Simulation summary

Zr₈Ni₉Si₇ (space group Cm) by r2SCAN => mean energy of a set of vacancies 1.96 eV
Ca₁₅Zn₄BeO₂₀ (space group P1) by r²SCANh => electronic permittivity 3.52, lowest optical vibration at Γ 60 cm⁻¹, highest vibration at Γ, with the longitudinal shift 855 cm⁻¹
Lu₂Zn₆Th₂O₆S₇ (space group P4̄m2), (101)-oriented surface by r2SCAN => surface energy 0.82 J/m2
Ra4In7AlTe16 (space group Pm) by r²SCAN+rVV10 => calculated band gap 1.54 eV
MgHf₃N₄ (space group Pm3̄m) by r2SCAN => volume 11.3 Å³/atom
Be₆BCl₃F₁₂ (space group R3̄m) by r2SCAN => hole self-trapping energy 0.59 eV, depth of the self-trapped hole's level 1.66 eV
antiperovskite PdCu₃N by r2SCAN => net moment 0.00 μB/atom
BiTcO₅ (space group P2₁2₁2₁) by r2SCAN => net moment 0.00 μB/atom
Cs₃(SH)₂(SeH) (space group P1̄) by HSE06 => net moment 0.00 μB/atom
MnAlB (space group Cmcm), (010) surface, slab: large by r2SCAN => adsorption energy of H by r2SCAN -0.41 eV, adsorption energy of N by r2SCAN -1.01 eV, adsorption energy of H less that of N by r2SCAN 0.60 eV
BiRhO₃ (space group Cmcm) by G0W0 with the Wannier-Mott model (from r²SCAN) (remark: with the binding by the Wannier-Mott model) => energy of the lowest direct exciton by G0W0 and the Bethe-Salpeter equation 1.83 eV
MnGa2Se4 (space group I-4) by r²SCAN+rVV10 => largest atomic moment 4.27 μB, magnetisation 0.00 T, lead of parallel spins over the best other order -9 meV per magnetic atom; vs experimental value: ordered moment = 4.8 μB (for Mn, neutron powder diffraction at 4.2 and 3 K)
KBa₂O(PO₄) (space group I4/mcm) by r2SCAN => bulk modulus 65 GPa
Al₂GeTe (space group I4̄2d) by r²SCAN+rVV10 => density 3.98 g/cm³, energy above competing phases -1 meV/atom, cohesive energy 3.76 eV/atom
ordered HfGe₁.₅Si₀.₅ (space group Amm2) by r2SCAN => volume 17.4 Å³/atom
Sc₂GaAlO₆ (space group P2₁/c) by HSE06 => calculated least direct gap 6.71 eV, calculated band gap with spin-orbit coupling 6.67 eV